First-principles data

| Compound | Space group | Case | Method | Remark | Atomic volume [Å^3/atom] | measured |
|---|---|---|---|---|---|---|
| trigonal Cs2NiTeO6 | P-3m1 | - | DFT-r2SCAN | - | 18.3 | - |
| monoclinic Nb2Sn3S10 | C2/m | - | rVV10 | - | 23.2 | - |
| monoclinic HgN2 | C2/m | at p = 1 GPa | DFT (LDA) | doubtful: this method may have relaxed the cell to another structure than the given one | 17.1 | - |
| cubic YAgCuPb | F-43m | - | DFT (LDA) | - | 19.3 | - |
| Hf2TiO5 | Cmc21 | at 2 GPa | MACE-MPA-0 (machine-learned potential) | - | 13.2 | - |
| tetragonal ordered TiIn0.5Al0.5 | P4/mmm | biaxially strained by -0.8% in the (100) plane | DFT (LDA) | - | 16.4 | - |
| β-iron disilicide | - | biaxially strained by +3% in the (100) plane | DFT-r2SCAN | - | 12.8 | unstrained FeSi2 (Cmce): volume = 12.54 Å³/atom (diffraction) |
| orthorhombic Cu2GeS3 (copper germanium sulphide) | Imm2 | biaxially strained by +3% in the (100) plane | PET-OMAD-S (machine-learned potential) | - | 18.5 | - |
| trigonal TlNO2 (thallium(I) nitrite) | P3_121 | biaxially strained by -2.4% in the (0001) plane | DFT-HSE06 | - | 17.1 | - |
| monoclinic Ag2CdSiSe3Te | Cm | at p = 0.5 GPa | DFT-HSE06 | - | 27.0 | - |
| orthorhombic Pr2Co3Ga9 | Cmcm | - | DFT-PBE | - | 16.7 | - |
| CsCl-type lead(II) telluride | - | at p = 1.5 GPa | DFT-PBEsol | - | 29.0 | PbTe (Fm-3m) at ambient pressure: volume = 33.36 Å³/atom (120 K, diffraction) |
| hexagonal Nb3VO6 | P6_322 | - | DFT-PBEsol | - | 11.4 | - |
| orthorhombic Ta5Rh | Cmmm | ε_[100] = +2%, uniaxial | DFT-HSE06 | - | 17.2 | - |
| monoclinic Na2CuF4 | P2_1/c | biaxially strained by -1.2% in the (010) plane | vdW-DF | - | 13.2 | unstrained Na2CuF4 (P21/c): volume = 12.26 Å³/atom (diffraction) |
| cubic La2SbSe | Fd-3m | - | DFT-PBEsol | - | 30.4 | - |
| Sr3Hg2P4 | C2/m | +3% biaxial strain in the (010) plane | PET-OMat-S (machine-learned potential) | - | 26.2 | - |
| Pb2FeTaO6 | P4/mmm | - | WC | not the ground state | 12.6 | - |
| trigonal Co3Zn2Sn | P-3m1 | - | DFT-r2SCAN | - | 12.5 | - |
| orthorhombic NiCuAl | Imma | at p = 6 GPa | HSEsol | - | 11.7 | - |
| orthorhombic Zn3Hg2S4Te | Imm2 | - | PET-MAD-S 1.6 (machine-learned potential) | - | 23.6 | - |
| alpha-diplatinum silicide | - | biaxially strained by +3.6% in the (100) plane | DFT-PBEsol | - | 15.7 | unstrained Pt2Si (I4/mmm): volume = 15.49 Å³/atom (diffraction) |
| monoclinic Ba2Zn2Se3S | Pm | - | DFT-PBEsol | - | 33.3 | - |
| trigonal Mg3Hg3S4Se2 | P3m1 | - | r2SCAN0 | - | 25.1 | - |